DFT results

triclinic Cu3Nb2O8 in P-1, no. 2 by hybrid DFT (HSE06) => V/N 12 Å3/atom
tetragonal TbPtIn5 in P4/mmm, no. 123 by DFT (r2SCAN) => V/N 23 Å3/atom
Gd3SbO3 in C2/m by DFT (r2SCAN) => V/N 19 Å3/atom; vs experimental value: volume = 19.30 Å³/atom (293 K, diffraction)
tetragonal Li4Fe3GaO8 in P-4m2, no. 115 by r2SCAN+U => V/N 9 Å3/atom
orthorhombic CaB2C4 in Amm2, no. 38 by DFT (r2SCAN) => V/N 11 Å3/atom
triclinic CeHf3O8 in P-1, no. 2 by DFT (r2SCAN) => V/N 12 Å3/atom
orthorhombic Rb2S5 in P2_12_12_1, no. 19 by DFT (r2SCAN) => V/N 29 Å3/atom; vs experimental value: volume = 28.90 Å³/atom (diffraction)
monoclinic LiZnBO3 in Cc, no. 9 by DFT (r2SCAN) => V/N 10 Å3/atom
tetragonal Zr2Ni2In in P4/mbm, no. 127 by DFT (r2SCAN) => V/N 17 Å3/atom
Sc2MoO4(TeO3)2 in P21/c by DFT (r2SCAN) => V/N 13 Å3/atom
wurtzite MnO in P63mc by r2SCAN+U => V/N 13 Å3/atom; vs experimental value: volume = 13.26 Å³/atom (diffraction)
SrB4O7 in Pmn21 by DFT (r2SCAN) => V/N 8 Å3/atom; vs experimental value: volume = 8.37 Å³/atom (diffraction)